Within MACE-MPA-0+D3(BJ) (machine-learned potential), AlO6Sc2Y (R3) is found to have a mean atomic volume of 11.3 Å^3/atom. B2 AlRu (Pm-3m) was studied in PBE, where its mean atomic volume equals 13.6 Å^3/atom. In the lab, it shows a volume of 13.39 Å³/atom (diffraction).